Computed values

crystal, space group, theory, cell volume per atom [A^3/atom], lab value
TeAt₂, P1, r2SCAN+rVV10, 54.3, -
PdIn6Sb2, P-62m, r2SCAN+rVV10, 25.0, -
Y2Ag2Al3, Cmcm, r²SCAN, 21.2, -
Li2V6O15, C2/m, r2SCAN+U, 11.3, volume 11.55 Å³/atom (diffraction)
ZnAt2, P42/nmc, r2SCAN+rVV10, 38.7, -
Cu₃Nb(PO₄)₄, Pm, r²SCAN, 12.7, -
TaNi2Te2, Pnma, r2SCAN+rVV10, 19.8, volume 19.68 Å³/atom (diffraction)
KAsTeO₆, P312, r²SCAN, 14.7, -